PBE gives an atomically thin sheet of Se₂Ta a lowest Γ-point phonon frequency excluding acoustic modes (imaginary reported as negative) of 130.2 cm⁻¹.
PBE gives Ga₂InP₃ [#146] (at 3 GPa) a unit-cell parameter a of 6.814 angstrom, a c-axis lattice parameter of 19.47 angstrom, a ρ_calc of 4.418 g/cc, a nearest-neighbor distance averaged over all atoms of 2.382 angstrom, a smallest first-neighbour distance of gallium of 2.330 angstrom and a longest Ga bond length in the first coordination shell of 2.407 angstrom.
r2SCAN predicts that Li2InPTe [P4/mmm] has a mean atomic volume of 21.8 Å^3/atom.
PBE+U gives Eu₂MgMoO₆ [#225] a calculated lowest unoccupied minus highest occupied band energy on the Brillouin-zone sampling grid (can exceed the band gap, 0 if smaller than 0.1 eV) of 0.84 eV.
rev-vdW-DF2 gives GeGa2S4 [R-3m] (at 8 GPa) a unit-cell parameter a of 3.527 angstrom, a c-axis lattice parameter of 33.20 angstrom, a ρ_calc of 4.740 g/cc, a nearest-neighbor distance averaged over all atoms of 2.422 angstrom, a smallest first-neighbour distance of sulfur of 2.326 angstrom and a longest S bond length in the first coordination shell of 2.621 angstrom.
GFN1-xTB (tight binding) predicts that Co₃GeSi₄ [#146] has a lowest Γ-point phonon frequency excluding acoustic modes (imaginary reported as negative) of 84.23 cm⁻¹.
PBE gives La₃O₆Ti [#6] a mean Ti-site bond distance (CN = 4) of 1.965 angstrom.
PBE gives beta-Al₂Ca₃N₄ (+2% uniaxial strain along [001]) an energy relative to the unstrained structure of 2.165 meV atom⁻¹ and a uniaxial stress σ (positive in tension) of 2.639 GPa.
vdW-DF gives I₂Mg [#166] (-0.8% biaxial strain in the (0001) plane) a lowest Γ-point phonon frequency excluding acoustic modes (imaginary reported as negative) of 62.80 cm⁻¹.
LDA gives BiNi₃Sn [#187] an electronic DOS in a window of about ±0.2 eV centered on the Fermi energy of 0.614 states/eV per atom.
LDA predicts that Cd6S3Se2Te [P4/mmm] (at 6 GPa) (remark: doubtful) has an electronic DOS in a window of about ±0.4 eV centered on the Fermi energy of 0.169 states/eV per atom.
PBE gives MoN [#194] a mean atomic volume of 10.1 Å^3/atom. Measurements on MoN (P63mc) find a volume of 10.01 Å³/atom (diffraction).
revPBE predicts that Sc [#229] has an electronic DOS in a window of about ±0.2 eV centered on the Fermi energy of 2.581 states/eV per atom and an average v_F of 2.230 10⁵ m/s.
PBE predicts that Ag₃Cu₃N₂ [#115] (+1.5% uniaxial strain along [110], other dimensions held) has an average electron effective mass of 0.61 mₑ.
LDA predicts that HfN₄V₃ [#65] (on the lattice of HfTi3N4) has an electronic DOS in a window of about ±0.2 eV centered on the Fermi energy of 0.809 states/eV per atom, a spin polarization near E_F of 20.48 % and a maximum local spin moment of 0.463 Bohr magnetons.
LDA predicts that RhSe2 [P-3m1] (remark: doubtful: it includes the strain energy of another functional's geometry) has an energy difference ΔE vs. the pyrite-type (Pa-3) polymorph of 61.90 meV atom⁻¹.
PBE0@PBE gives HfZrO4 [P-4m2] (+1.6% biaxial strain in the (110) plane, other dimensions held) a calculated band-gap energy of 6.97 eV.
r2SCAN predicts that KNbSe₃ [#160] (remark: doubtful) has an average electron effective mass of 0.42 mₑ.
MACE-MPA-0 (machine-learned potential) predicts that Cu₂HfO₄Zn [#164] has a mean atomic volume of 13.1 Å^3/atom.
PBEsol predicts that HfMo₃WZr [#160] (-3% biaxial strain in the (0001) plane) has a mean atomic volume of 17.2 Å^3/atom.
LDA gives K3As [P63/mmc] (remark: doubtful: the gap is so narrow that the bands may be crossed or inverted) a calculated band-gap energy of 0.14 eV.
PBE predicts that IrRh₂ [#164] (-0.8% biaxial strain in the (0001) plane) has a mean atomic volume of 14.1 Å^3/atom.
PBE+D3(BJ) gives AuInI4 [C2/m] a ΔE_f of -0.52 eV atom⁻¹.
PET-OMat-S (machine-learned potential) gives Co2NiGaN [P4/mmm] (remark: without LO-TO splitting) an ω_max(Γ) of 594 cm⁻¹.
r2SCAN gives AlNi₂PTi₂ [#160] a ΔE_f of -0.75 eV atom⁻¹.
r2SCAN gives InGa2AlO6 [Cm] a ΔE_f of -2.29 eV atom⁻¹.
PET-OMAD-S+D3(BJ) (machine-learned potential) gives InP [#186] (on the lattice of InAs) a Voigt–Reuss–Hill shear modulus of 29.57 GPa, a Hill-averaged Young's modulus of 71.78 GPa, a single-crystal elastic constant C11 of 84.15 GPa, a single-crystal elastic constant C12 of 25.95 GPa, a single-crystal elastic constant C13 of 15.93 GPa and a single-crystal elastic constant C33 of 92.03 GPa. When unstrained InP (F-43m) is measured, the shear modulus is 34.3 GPa (isotropic average of measured elastic constants) and the Young's modulus is 95 GPa (polycrystal).
rev-vdW-DF2 predicts that rock-salt InN [#225] has a ΔE_f of 0.15 eV atom⁻¹. Experiment gives InN (P63mc) a formation enthalpy of -4.8 kcal/mol, or -0.104 eV/atom (298 K).
PBE gives Ta3Ge4Si2 [C222] (+1% uniaxial strain along [001]) a calculated band-gap energy of 0.00 eV.
r2SCAN predicts that O₂Ti [#180] has a ρ_calc of 2.234 g/cc, a nearest-neighbor distance averaged over all atoms of 1.812 angstrom, a unit-cell parameter a of 5.720 angstrom, a c-axis lattice parameter of 6.286 angstrom and a min. NN distance for Ti of 1.812 angstrom. In experiments on O2Ti (tetragonal), the density is 4.25 g/cm³ (theoretical (fully dense)).
HSE06@PBE gives Al₂GaN₃ [#156] a calculated band-gap energy of 4.34 eV. In experiments on Al2GaN3 (alloy, P63mc), the band gap is 4.87 eV (film, optical transmittance and reflectance).
GFN1-xTB (tight binding) gives AsGaInP [#156] (at 4 GPa) a lowest Γ-point phonon frequency excluding acoustic modes (imaginary reported as negative) of 22.11 cm⁻¹.